Calculated properties

Task: estimate the DFT-r2SCAN result for Al₄Be₁₅O₂₁ [#157].
Answer: bulk modulus 213 GPa

Q: What does DFT-r2SCAN give for Cu₃KS₂ [#164]?
A: The computed band gap is 1.43 eV.
As measured, Cu3KS2 (C2/m) has a band gap of 1.46 eV (powder, UV-vis absorption).